Simulation summary

Pt3FeNb2 [R-3m], lattice parameters set to Hf2FePt3 values
functional: DFT (PBE)
electronic DOS in a window of about ±0.2 eV centered on the Fermi energy: 1.213 states/eV per atom
spin polarization around the Fermi energy: -10.68 %
largest local magnetic moment (spin contribution): 2.810 Bohr magnetons

MnHfSi [Pnma]
functional: DFT (PBE)
magnetization M: 0.49 μB per atom

alumotantite (TaAlO4)
functional: DFT (PBEsol)
remark: doubtful
CBM effective mass: 0.86 m0

Fe3AlSi [Pm-3m]
functional: LAK
remark: doubtful
electronic DOS in a window of about ±0.2 eV centered on the Fermi energy: 0.673 states/eV per atom
spin polarization around the Fermi energy: -60.64 %

zinc-blende GaN [F-43m], +3% biaxial strain parallel to (110)
functional: PET-OMAD-S (machine-learned potential)
elastic strain energy: 23.36 meV atom⁻¹
average of the two in-plane principal stresses (tension taken as positive): 10.60 GPa

Al2Ga2NP3 [Fmm2]
functional: PBEsol+D3
remark: doubtful: it includes the strain energy of another functional's geometry
total energy with respect to the C2-ordered phase: -0.114 meV atom⁻¹

MnTi2SnO6 [R3]
functional: DFT (r2SCAN)
remark: doubtful: it includes the strain energy of another functional's geometry
formation enthalpy: -2.59 eV/atom

Zn2SSe [P-4m2]
functional: DFT (r2SCAN)
formation enthalpy: -0.92 eV/atom

Ge4STe3 [Pm]
functional: SevenNet-l3i5 (machine-learned potential)
bulk elastic modulus: 26 GPa

Hf2S3O [P21], -1.2% biaxial strain parallel to (001)
functional: HSE06@PBE
calculated energy band gap: 2.32 eV

ordered GaP0.75As0.25 [Amm2]
functional: DFT (PBE)
formation enthalpy: -0.39 eV/atom

Si2N2O [Cmc21], +2% uniaxial strain along [010]
functional: SevenNet-0 (machine-learned potential)
mean atomic volume: 12.3 Å³ per atom
measured: unstrained Si2N2O (Cmc21): volume = 11.76 Å³/atom (diffraction)

Bi2Ni [C2/m], -0.8% biaxial strain parallel to (001)
functional: DFT (PBEsol)
electronic DOS in a window of about ±0.2 eV centered on the Fermi energy: 0.488 states/eV per atom

Ga3In4As7 [R3m], R3m configuration, 43% heteroatomic pairs
functional: SevenNet-l3i5 (machine-learned potential)
relative energy vs. the R3m ordering with 29% heteroatomic pairs: -1.021 meV atom⁻¹

cubic SrZrO3 [Pm-3m], at 5 GPa, started as Pm-3m
functional: r2SCANh
calculated energy band gap: 4.84 eV

bcc Ru
functional: PET-OMat-S (machine-learned potential)
mean atomic volume: 14.3 Å³ per atom
measured: Ru (P63/mmc): volume = 13.57 Å³/atom (diffraction)